ScTi₂N (R3m) / MACE-MPA-0 (machine-learned potential) / volume per atom 14.9 A^3/atom
KC₂N₂I (C2/m), +1% uniaxial deformation along [010] / HSE06 hybrid DFT / volume per atom 27.0 A^3/atom
AgCo2Cu2Al5 (C2/m) / DFT (PBEsol) / volume per atom 13.7 A^3/atom
Pb₃PdSr (I4mm) / HSE06 hybrid DFT / volume per atom 29.2 A^3/atom
Ag₃RhCa₄ (R-3m) / mBEEF / volume per atom 24.5 A^3/atom
CdCuAgSiSe₄ (I-4) / PBE0 / volume per atom 24.2 A^3/atom
Ga₂SeS (Cm) / HSE06+D3 / volume per atom 24.7 A^3/atom
Ag₂HgMg₃ (P4/mmm) / r2SCAN meta-GGA / volume per atom 18.7 A^3/atom
AlHf₇C₂N₂ (Pmm2), (001) plane strained biaxially by -1.5% / r2SCAN meta-GGA / volume per atom 14.9 A^3/atom
SnLa₂Br₂ (R-3m), (0001) plane strained biaxially by +1% / r2SCAN+D3(BJ) / volume per atom 36.2 A^3/atom
PtRu₅Nb₄ (C2/m) / BEEF-vdW / volume per atom 15.8 A^3/atom
Au₂MnSc (P4/mmm) / r2SCAN meta-GGA (remark: not the ground state) / volume per atom 18.1 A^3/atom
Au₃Pd₄V (Fmmm), (001) plane strained biaxially by -3% / r2SCAN meta-GGA / volume per atom 15.5 A^3/atom
TlSe-type GaInSe₂ (I4/mcm) / DFT (PBEsol) / volume per atom 24.5 A^3/atom
trigonal Se / r2SCAN+D3(BJ) (remark: doubtful: it relaxed to a cell whose proportions differ from the given one's by over 8%) / volume per atom 27.0 A^3/atom; vs measured: volume = 27.10 Å³/atom (diffraction)
Ag4SnSiS6 (Cm) / DFT (PBEsol) / volume per atom 22.0 A^3/atom
Sn₆H₁₆O₄P₂ (P-1), (100) plane strained biaxially by +0.75% / r2SCAN+D3(BJ) / volume per atom 15.4 A^3/atom
Cu₂Y₂Se (P-6m2) / PET-OMat-S (machine-learned potential) / volume per atom 21.6 A^3/atom
NaVCoP2 (I-4m2) / r2SCAN meta-GGA (remark: doubtful) / volume per atom 14.9 A^3/atom
BaCu2O3 (Cmmm), -0.5% biaxial strain in the (001) plane / DFT (PBEsol) / volume per atom 14.7 A^3/atom
Sn₂Ge₃SSe₄ (R3m) / DFT (PBEsol) / volume per atom 23.1 A^3/atom
Ge₃Si₄C₃ (Cm), (100) plane strained biaxially by +1.5% / GFN1-xTB (tight binding) / volume per atom 15.8 A^3/atom
C₄H₄As₈ (P2₁/c), under 6 GPa pressure / PET-OMAD-S+D3(BJ) (machine-learned potential) / volume per atom 13.6 A^3/atom
LaAg4In (Cmmm) / r2SCAN meta-GGA / volume per atom 22.0 A^3/atom